First-principles data

Within DFT-r2SCAN, Al2O6Te (space group P-31m) is found to have a theoretical direct band gap of 2.496 eV.

Within DFT-r2SCAN, K2PbS4Zn2 (space group C2/m) is found to have a theoretical direct band gap of 2.081 eV.

Within rMS-RPBEl, ZnSnBr6 (space group R-3) is found to have a theoretical direct band gap of 1.142 eV.

As2OSr4 (space group I4mm) was studied in evGW0@r²SCAN, where its theoretical direct band gap equals 2.331 eV.

CdTe2Zn (space group Pna21) (uniaxial strain ∥ [001]: -3.6%, transverse dimensions constant) was studied in DFT-HSE06, where its theoretical direct band gap equals 1.998 eV.

Within DD-r²SCANH+SOC, CF6Ga4O (space group R3m) (at 1 GPa) is found to have a theoretical direct band gap of 5.887 eV.

In2MgSe4 (space group I-4) was studied in DFT (LDA), where its theoretical direct band gap equals 1.194 eV.

Within GLLB-SC, Bi2Ge2Te5 (space group Cm) (+1.6% equibiaxial strain in (100), other strain components zero) is found to have a theoretical direct band gap of 0.750 eV.

Within DSH, C4H4N6S2 (space group C2/c) (at 2 GPa) is found to have a theoretical direct band gap of 6.174 eV.

AgF6GaSn (space group P3) (+0.75% biaxial strain parallel to (0001)) was studied in DFT-HSE06, where its theoretical direct band gap equals 5.293 eV.

Within HSEsol, BiCsSr (space group P4/nmm) (at 2 GPa) is found to have a theoretical direct band gap of 1.535 eV and a median optical transition energy E_med of 3.719 eV.

Within DFT-HSE06, Ag3Cd2AsO6 (space group C2/m) (+3.6% shear strain between [010] and [100]) is found to have a theoretical direct band gap of 1.427 eV, a strain energy per atom of 2.474 meV atom⁻¹ and a shearing stress (τ) of 1.558 GPa.

Within TASK, LiLuTe2 (space group R-3m) is found to have a theoretical direct band gap of 3.462 eV.

K2NaS6Yb3 (space group C2/m) was studied in TPSS (remark: 4f levels left out), where its theoretical direct band gap equals 2.948 eV.

Ge3Ru2 (space group R-3c) (+1% biaxial strain parallel to (10-10)) was studied in M11, where its theoretical direct band gap equals 5.426 eV. In the lab, unstrained Ge3Ru2 (high-temperature, P-4c2) shows a band gap of 0.34 eV (thermal gap).

Cs2NaRhF6 (space group Fm-3m) was studied in TPSSh, where its theoretical direct band gap equals 3.557 eV.

Within DFT-r2SCAN, BiGeI6K (space group P312) is found to have a theoretical direct band gap of 2.637 eV.

Bi3CuO6 (space group P2/m) was studied in PBEsol+U, where its theoretical direct band gap equals 0.605 eV.

K2PdS2 (space group Cmc21) was studied in DD-RSH-CAM, where its theoretical direct band gap equals 3.537 eV.

LaLuSe3 (space group Pnma) was studied in SCAN+rVV10, where its theoretical direct band gap equals 2.239 eV.

An atomically thin sheet of Ge2SeTe (uniaxial ε = -1.5% along the shortest lattice translation) was studied in DFT-HSE06, where its theoretical direct band gap equals 0.991 eV and its direction-averaged hole mass m_h (harmonic mean) equals 0.103 m₀.

C7H10O5 (space group P1) was studied in DFT (LDA), where its theoretical direct band gap equals 4.660 eV.

AuK3Na2O2Te (space group P-4m2) (+1% biaxial strain parallel to (001)) was studied in DFT-HSE06, where its theoretical direct band gap equals 2.852 eV, its direction-averaged hole mass m_h (harmonic mean) equals 1.152 m₀, its strain energy per atom equals 0.854 meV atom⁻¹ and its direction-averaged in-plane stress σ_ip (positive for tension) equals 0.496 GPa.

Within CAM-B3LYP, Cu6PbSe8W (space group F-43m) is found to have a theoretical direct band gap of 2.558 eV.

Within B1WC, Zn2TlAlCl4 (space group Cm) (on the lattice of Hg2TlAlCl4) is found to have a theoretical direct band gap of 1.715 eV.

Cs2PdHg2Cl8 (space group C2/m) (on the lattice of Rb2PdHg2Cl8) was studied in DFT-HSE06, where its theoretical direct band gap equals 3.551 eV.

An atomically thin sheet of Pb2SeTe (constrained to the Sn2SeTe lattice) was studied in DFT-HSE06, where its theoretical direct band gap equals 1.216 eV.

Within DFT-HSE06, ScNi2TaO6 (space group R3) is found to have a theoretical direct band gap of 4.803 eV, a polycrystalline shear modulus in the Voigt-Reuss-Hill approximation of 86.54 GPa, a Hill-averaged Young's modulus of 225.6 GPa, a single-crystal elastic constant C11 of 310.3 GPa, a single-crystal elastic constant C12 of 142.2 GPa and a single-crystal elastic constant C13 of 132.8 GPa.

CuS2Y (space group P-4m2) was studied in DFT-HSE06, where its theoretical direct band gap equals 2.960 eV and its median optical transition energy E_med equals 6.501 eV.

Within MN12-SX, Cd2Li2RbTe4Tl (space group C222) is found to have a theoretical direct band gap of 2.313 eV.

CaNaSnTl (space group F-43m) was studied in DFT-PBEsol (remark: doubtful: the gap is so narrow that the bands may be crossed or inverted), where its theoretical direct band gap equals 0.355 eV.

LaGaO3 (space group Imma) was studied in DFT-r2SCAN, where its theoretical direct band gap equals 4.322 eV. As measured, LaGaO3 (Pnma) has a band gap of 4.4 eV.